Task: estimate the PBE+U result for MnNiV<sub>2</sub>O<sub>6</sub> in P-1, triclinic.
Answer: largest spin moment on one atom 4.590 μB

Q: What does DFT-PBEsol give for ordered Hf<sub>0.5</sub>Zr<sub>0.5</sub>O<sub>2</sub> in Pc, monoclinic?
A: The lattice constant a is 5.109 Å, the lattice constant b is 5.195 Å, the lattice constant c is 5.274 Å, the density is 8.030 g/cm³, the mean distance to the nearest neighbour is 2.078 Å and the β of the conventional cell is 99.60 °.

Task: estimate the PBE+U result for Mn<sub>2</sub>TiSnO<sub>6</sub> in R3, rhombohedral (on the lattice of Mn2ZrSnO6).
Answer: largest spin moment on one atom 4.508 μB

Task: estimate the DFT-PBEsol result for ScCu2InO4 in C2/m (+3% biaxial strain in the (010) plane) (remark: doubtful).
Answer: hole mass (harmonic mean over directions) 4.466 m_e

Q: What does PET-MAD-S 1.6+D3(BJ) (machine-learned potential) give for MgZn3S4 in P3m1 (on the lattice of CdZn3S4)?
A: The bulk modulus is 64 GPa.

Q: What does rev-vdW-DF2 give for GaGe2SbTe5 in P3m1?
A: The volume is 28.4 Å³/atom.

Q: What does GFN1-xTB (tight binding) give for HfSi5N8 in I-4?
A: The volume is 11.0 Å³/atom.

Q: What does rev-vdW-DF2 give for alpha-PbO in P4/nmm, tetragonal (-0.5% biaxial strain in the (001) plane)?
A: The energy relative to the unstrained cell is 0.370 meV/atom and the mean in-plane stress, positive in tension is -0.532 GPa.

Q: What does DFT-PBEsol give for La<sub>4</sub>Y<sub>2</sub>O<sub>9</sub> in R3, rhombohedral (+0.5% biaxial strain in the (0001) plane)?
A: The mean electron effective mass is 1.09 m_e.

Task: estimate the DFT-PBEsol result for PtGe<sub>2</sub>Te<sub>3</sub> in Immm, orthorhombic.
Answer: formation energy -0.10 eV/atom

Task: estimate the DFT-PBEsol result for ordered W<sub>0.5</sub>Mo<sub>0.5</sub>O<sub>3</sub> in P4cc, tetragonal (+0.5% biaxial strain in the (001) plane).
Answer: calculated smallest direct gap 0.780 eV

Q: What does DFT-PBEsol give for LaYCuS<sub>4</sub> in I4mm, tetragonal (at 20 GPa)?
A: The change in volume is -15.16 %.

Task: estimate the PBE+U result for NaAgNiO<sub>2</sub> in Cmc2<sub>1</sub>, orthorhombic.
Answer: volume 12.4 Å³/atom

Task: estimate the DFT (LDA) result for a freestanding sheet of MoSnS<sub>2</sub>Se<sub>2</sub>.
Answer: formation energy -0.38 eV/atom

Q: What does SCAN give for LaAu<sub>2</sub> in P6/mmm, hexagonal (remark: doubtful: it includes the strain energy of another functional's geometry)?
A: The formation energy is -1.01 eV/atom.

Q: What does PET-MAD-S 1.6 (machine-learned potential) give for Ti<sub>2</sub>Si<sub>3</sub>C<sub>5</sub> in R3m, rhombohedral (remark: without LO-TO splitting)?
A: The highest zone-center phonon frequency is 847 cm-1.

Task: estimate the PW91 result for NaFeF<sub>3</sub> in Cmcm, orthorhombic (spins alternating (010) planes).
Answer: net magnetic moment 0.00 μB/atom

Q: What does DFT-r2SCAN give for Ti2MoN3 in Immm (at 12 GPa)?
A: The lattice constant a is 2.948 Å, the lattice constant b is 4.216 Å, the lattice constant c is 9.044 Å, the density is 6.906 g/cm³, the mean distance to the nearest neighbour is 2.077 Å and the shortest distance from Ti to its first shell of neighbours is 2.056 Å.

Q: What does DFT-PBEsol give for Ti3Nb2Cr3N8 in Pm (+1.2% biaxial strain in the (010) plane)?
A: The calculated band gap is 0.00 eV.

Task: estimate the DFT (LDA) result for MoSnTe<sub>4</sub> in P3m1, trigonal.
Answer: density of states within about 0.2 eV of the Fermi level 0.637 states/eV per atom

Task: estimate the TASK result for WMoSSe<sub>3</sub> in P3m1, trigonal (+3% biaxial strain in the (0001) plane) (remark: doubtful: the gap is so narrow that the bands may be inverted).
Answer: mean electron effective mass 0.63 m_e

Task: estimate the DFT-r2SCAN result for ZrTa<sub>4</sub>C<sub>5</sub> in C2/m, monoclinic (+2.4% biaxial strain in the (001) plane, other dimensions held).
Answer: calculated band gap 0.00 eV

Q: What does DFT-PBE give for MnZnO<sub>2</sub> in P3m1, trigonal (+3% biaxial strain in the (0001) plane)?
A: The net magnetic moment is 1.24 μB/atom.

Task: estimate the DFT-r2SCAN result for K4CdP2 in R-3m (+0.8% uniaxial strain along [11-20]).
Answer: volume 36.2 Å³/atom

Q: What does PBE+U give for FeAlTiO<sub>5</sub> in Cmc2<sub>1</sub>, orthorhombic?
A: The formation energy is -2.89 eV/atom.

Task: estimate the DFT-PBEsol result for InGaAs2 in P3m1.
Answer: formation energy -0.22 eV/atom

Task: estimate the DFT-PBE result for B-Ta<sub>2</sub>O<sub>5</sub>.
Answer: hole mass (harmonic mean over directions) 3.817 m_e

Q: What does BLYP give for LiPd<sub>2</sub>Sn in Fm-3m, cubic?
A: The bulk modulus is 84 GPa.

Q: What does MACE-MPA-0 (machine-learned potential) give for LiPdGa<sub>2</sub> in Fm-3m, cubic?
A: The lowest optical phonon at the zone centre (negative if imaginary) is 126.6 cm⁻¹.

Q: What does SevenNet-l3i5 (machine-learned potential) give for Ba<sub>2</sub>LaNbO<sub>6</sub> in Fm-3m, cubic?
A: The volume is 16.9 Å³/atom.
Experiment gives Ba2LaNbO6 (C2/m) a volume of 15.61 Å³/atom (300 K, diffraction).

Q: What does GFN1-xTB (tight binding) give for B2PN in P-4m2 (-1.6% biaxial strain in the (001) plane) (remark: doubtful)?
A: The mean electron effective mass is 0.62 m_e.

Q: What does DFT-PBEsol give for Co3NiSi4 in R3 (at 1.5 GPa)?
A: The lattice constant a is 6.202 Å, the lattice constant c is 7.633 Å, the density is 6.814 g/cm³, the mean distance to the nearest neighbour is 2.302 Å, the shortest distance from Ni to its first shell of neighbours is 2.324 Å and the longest distance from Ni to its first shell of neighbours is 2.703 Å.